Computed values

| crystal | space group | case | method | V/N [Å3/atom] | observed |
|---|---|---|---|---|---|
| CuInSe$_{2}$ | P$\bar{4}$m2 | - | BEEF-vdW | 26.1 | CuInSe2 (I-42d): volume 24.26 Å³/atom (diffraction) |
| GeN$_{2}$SnTi$_{6}$ | C2/m | superlattice period 2 + 2 | r²SCAN | 14.1 | - |